First-principles data

Cd2HgS2Se in P3m1 by Stillinger-Weber (force field) => stiffness matrix element C44 29.16 GPa
CuSn in R-3m by DFT (r2SCAN) => volume 18.6 Å^3/atom; vs observed: CuSn (P63/mmc): volume 19.33 Å³/atom (diffraction)